Compound; Space group; Case; observed; Theory; Volume [A^3/atom]
hafnium disulfide; No. 194; -; -; r2SCAN+D3(BJ); 22.1
Cs2SiS3; C2/m; -; -; hybrid DFT (HSE06); 34.4
C2H12Ga2N2; No. 14; -; -; r2SCAN+D3(BJ); 9.4
Ti4Ni2Si3Ge; No. 38; -; -; DFT (r2SCAN); 14.0
Pt2Al; No. 62; ε_biax = +1% in the (100) plane; -; MEAM (force field); 14.6
TaV2Ge2; No. 127; +2% uniaxial deformation along [100]; -; MACE-MPA-0 (machine-learned potential); 14.9
Zn8AlGa; No. 12; ε_biax = -1.5% in the (001) plane; -; DFT-PBEsol; 14.6
L12 FePd3; -; at p = 5 GPa; -; hybrid DFT (HSE06); 14.1
VGe2; Fddd; -; -; PET-OMat-S (machine-learned potential); 14.9
iodine pentafluoride; No. 36; -; IF5 (C2/c): volume = 15.91 Å³/atom (diffraction); r2SCAN+D3(BJ); 15.6
C6H8Cl2N2Ni; No. 13; -; -; rVV10; 10.8
Hg3Mg5S7Se; P3m1; -1% biaxial strain in the (0001) plane; -; SevenNet-l3i5 (machine-learned potential); 24.8
NaLiGeTeO6; No. 146; -; -; DFT-PBEsol; 11.7
IrRu5; No. 65; -; -; DFT (r2SCAN); 13.7
PbMg5S4Se2; No. 156; -; -; DFT-PBEsol; 25.2
La2In2Ge; No. 63; -; -; DFT-PBEsol; 27.7
ScAuAg; No. 107; -; -; MACE-MPA-0 (machine-learned potential); 18.9
Ru3CoNiGa5; No. 99; at p = 8 GPa; -; DFT (r2SCAN); 12.4
Sc2InB2N5; No. 2; -; -; DFT-PBEsol; 10.6
Sn3S5Te; No. 157; -; -; PET-MAD-S 1.6+D3(BJ) (machine-learned potential); 25.0
AlBPSb; No. 6; ε_biax = -3% in the (001) plane; -; N12; 17.9
PbMg2Se2Te; No. 156; -; -; MACE-MPA-0 (machine-learned potential); 25.7
COSe; R3m; -; -; rev-vdW-DF2; 22.9
Ni; Fm-3m; -1.5% uniaxial strain along [111]; unstrained Ni (Fm-3m): volume = 10.94 Å³/atom (diffraction); DFT (r2SCAN); 10.4